Calculated properties

orthorhombic SrCaAuAl (Amm2, No. 38), (110) face, 9.4 Å film by DFT-HSE06 -> calculated band-gap energy 0.00 eV
Au (Fm-3m), (10-11) surface, 12.1 Å film by rev-vdW-DF2 -> calculated band-gap energy 0.00 eV [experiment: bulk Au (Fm-3m): band gap = 0 eV (a metal, no gap)]
ZrTiAg8 (C2/m) by DFT-HSE06 -> calculated band-gap energy 0.00 eV
In2GaP2Sb (I-4m2), (100) surface, 10.5 Å film by HISS -> calculated band-gap energy 1.14 eV
MgTaIr2 (P4/mmm), (110) surface, 8.5 Å film by DFT (LDA) -> calculated band-gap energy 0.00 eV
tetragonal La<sub>4</sub>YSe<sub>5</sub> (I4/mmm, No. 139), (110) face, 6.0 Å film by vdW-DF2 -> calculated band-gap energy 0.00 eV
tetragonal CsTl<sub>3</sub>Cd<sub>2</sub>Ti<sub>2</sub>O<sub>8</sub> (P-4, No. 81) by mBJ -> calculated band-gap energy 3.46 eV
rhombohedral Ta<sub>3</sub>W<sub>3</sub>Mo (R3m, No. 160), (11-20) face, 11.3 Å film by DFT-HSE06 -> calculated band-gap energy 0.00 eV
tetragonal Y<sub>3</sub>Pt<sub>2</sub>Ni (P4/mmm, No. 123), (101) face, 13.0 Å film by DFT-r2SCAN -> calculated band-gap energy 0.00 eV
orthorhombic MgZnGa<sub>2</sub>Al<sub>2</sub>O<sub>8</sub> (Imm2, No. 44) by evGW0@r2SCAN -> calculated band-gap energy 6.28 eV
orthorhombic Ta<sub>2</sub>NbW<sub>3</sub> (Cmmm, No. 65), (010) face, 13.6 Å film by HSE12 -> calculated band-gap energy 0.00 eV
monoclinic Ba<sub>2</sub>Au<sub>6</sub>AgZn (C2/m, No. 12) by HSE12s -> calculated band-gap energy 0.00 eV
IrAl2 (P-62m), (10-10) surface, 18.4 Å film by DFT-HSE06 -> calculated band-gap energy 0.00 eV
tetragonal BaYPt<sub>2</sub> (P4/mmm, No. 123), (110) face, 7.5 Å film by HSE12 -> calculated band-gap energy 0.00 eV
delafossite ScCuO2 (R-3m), (11-20) surface, 6.4 Å film by HISS -> calculated band-gap energy 4.16 eV [experiment: bulk ScCuO2 (3-layer polytype, R-3m): optical gap = 3.88 eV (powder, UV-vis absorption spectra)]
monoclinic Ba<sub>2</sub>SiS<sub>5</sub> (Cm, No. 8) by DFT (LDA) -> calculated band-gap energy 1.33 eV
tetragonal VMo<sub>8</sub> (I4/mmm, No. 139), (100) face, 9.3 Å film by AM05 -> calculated band-gap energy 0.00 eV
NaBa<sub>2</sub>RuO<sub>6</sub>, (110) film, about 12 Å thick, with N for the outermost O by DFT-PBEsol -> calculated band-gap energy 0.00 eV
orthorhombic In<sub>2</sub>AlAs<sub>3</sub> (C222<sub>1</sub>, No. 20), (110) face, 11.3 Å film by HISS -> calculated band-gap energy 1.53 eV
tetragonal YRh<sub>2</sub>As<sub>2</sub> (P4/nmm, No. 129), (100) face, 6.2 Å film by AM05 -> calculated band-gap energy 0.00 eV
tetragonal Ca<sub>2</sub>AuGa (P4/mmm, No. 123) by HISS+SOC -> calculated band-gap energy 0.00 eV
tetragonal AgInSn<sub>2</sub> (P4/mmm, No. 123), (110) face, 11.7 Å film by DFT-PBEsol -> calculated band-gap energy 0.00 eV
tetragonal CsAgCl<sub>2</sub>, (100) face, 9.9 Å film by DFT-HSE06 -> calculated band-gap energy 3.86 eV [experiment: CsAgCl2 (Cmcm): optical gap = 4.38 eV (powder, indirect, microcrystals grown with NaCl additive (Na/Ag = 0.5), Tauc plot)]
Zn6S5Se (C2), (100) surface, 17.2 Å film by HSE12 -> calculated band-gap energy 3.57 eV
tetragonal NiAu<sub>2</sub>Zn (P4mm, No. 99), (110) face, 8.1 Å film by DFT-HSE06 -> calculated band-gap energy 0.00 eV
monoclinic chromium tetraphosphide (CrP<sub>4</sub>) (C2/c, No. 15) by DFT-HSE06 (remark: doubtful) -> calculated band-gap energy 0.61 eV
trigonal ordered Si<sub>0.5</sub>Sn<sub>0.5</sub> (P-3m1, No. 164), (10-10) face, 11.0 Å film, hydrogen-capped by DFT (LDA) -> calculated band-gap energy 0.72 eV
tetragonal dibarium germanate (Ba<sub>2</sub>GeO<sub>4</sub>) (I4/mmm, No. 139), (001) face, 19.4 Å film by DFT-HSE06 -> calculated band-gap energy 3.21 eV
orthorhombic Ti<sub>2</sub>WCo<sub>3</sub>Ge<sub>3</sub> (Amm2, No. 38), (010) face, 15.7 Å film by HSEsol -> calculated band-gap energy 0.00 eV
Al2In3NAs3Sb (Cm) by DFT-PBEsol -> calculated band-gap energy 0.00 eV
SrTcO3 (C2/m), (100) surface, 12.2 Å film by DFT-HSE06 -> calculated band-gap energy 1.67 eV
tetragonal Na<sub>2</sub>MgSnSe<sub>4</sub> (I-4, No. 82), (100) face, 17.2 Å film by DFT-HSE06 -> calculated band-gap energy 2.60 eV